Formula, Symmetry, System, Method, Mean atomic volume [Å³/atom], experimental value
NaCuSe, P4/nmm, -, HSEsol, 18.4, volume = 19.11 Å³/atom (diffraction)
LaAuAs, "Pnma, #62", NM calculation, DFT-r2SCAN, 23.5, -
PdCuAu, "I4mm, #107", -, DFT-r2SCAN, 14.6, -
mercury dibromide, "C2/m, #12", -, r2SCAN+D4, 32.9, HgBr2 (Cmc21): volume = 32.73 Å³/atom (diffraction)
neptunium diarsenide, "P4/nmm, #129", -, DFT-PBE, 21.3, volume = 20.95 Å³/atom (diffraction)
OsGaAl₂, "P4₂/mnm, #136", NM calculation, DFT-PBE, 18.1, -
Cs₂AlH₂(BH₄), "Cmcm, #63", -, DFT-r2SCAN, 19.8, -
Cd₂Ni₃F₁₂, "R3̄, #148", -, r2SCAN+U, 12.4, -